{"compound": "Ga2GeTe", "space_group": "R3m", "method": "PBE+D3(BJ)", "density of states N(E) averaged over approximately E_F ± 0.2 eV [states/eV per atom]": 0.062}
{"compound": "SiSn (100) surface", "space_group": "Pmm2, orthorhombic", "system": "6.4 Å slab, dangling bonds saturated with H", "method": "LDA", "E_vac − E_CBM [eV]": 3.43}
{"compound": "Au3Mg2", "space_group": "P-3m1, trigonal", "system": "neutral magnesium vacancy, magnesium-rich, 30 atoms/cell", "method": "MACE-MPA-0 (machine-learned potential)", "energy of formation [eV]": 1.72}
{"compound": "stannite Cu2MnSnS4", "space_group": "I-42m", "method": "r²SCAN", "density of states N(E) averaged over approximately E_F ± 0.4 eV [states/eV per atom]": 0.096, "spin polarization near the Fermi level [%]": 35.58, "maximum local spin moment [Bohr magnetons]": 4.019, "observed": "ordered moment 4.28 μB (single crystal, for Mn, 2 K, single-crystal neutron diffraction)"}
{"compound": "BiSb3Se3Te3", "space_group": "P1, triclinic", "system": "neutral selenium vacancy (next to 2 Bi and 4 Sb), relative to the pure elements, supercell of 30 atoms", "method": "LAK", "remark": "doubtful: it includes the strain energy of another functional's geometry", "energy of formation [eV]": 1.26}
{"compound": "Pb4SnSeTe3S", "space_group": "Imm2, orthorhombic", "method": "B3LYP", "remark": "doubtful: it includes the strain energy of another functional's geometry", "energy relative to the composition-weighted average of Pb4SnSeTe4 and Pb4SnSeS4 in their Imm2 forms [meV atom⁻¹]": 24.25}
{"compound": "NaGaSe2", "space_group": "I4/mcm, tetragonal", "system": "neutral gallium vacancy, 32-atom host supercell", "method": "r²SCAN", "average nearest-neighbor outward relaxation at the defect site [angstrom]": 0.003, "maximum change in position of a host atom [angstrom]": 0.156}
{"compound": "PdAuAg6", "space_group": "P4/mmm, tetragonal", "system": "neutral palladium antisite on the gold site, relative to the pure elements, supercell of 32 atoms", "method": "PET-MAD-S 1.6 (machine-learned potential)", "energy of formation [eV]": -0.03}
{"compound": "Mg2Zn2HF7", "space_group": "Cm, monoclinic", "method": "RPBE", "calculated band gap [eV]": 4.80}
{"compound": "Cd2ZnHgSSe3", "space_group": "Pm", "method": "PBEsol", "formation energy per atom [eV per atom]": -0.50}
{"compound": "Cd2Zn3S4Se (11-20) surface", "space_group": "R3m, rhombohedral", "system": "d_slab = 5.9 Å", "method": "PET-MAD-S 1.6 (machine-learned potential)", "γ_surf [J/m^2]": 0.48}
{"compound": "CSi4", "space_group": "C2/m, monoclinic", "system": "neutral carbon antisite on the silicon site (site 2 of 4), 30-atom host supercell", "method": "AM05", "density of states N(E) averaged over approximately E_F ± 0.4 eV [states/eV per atom]": 0.097}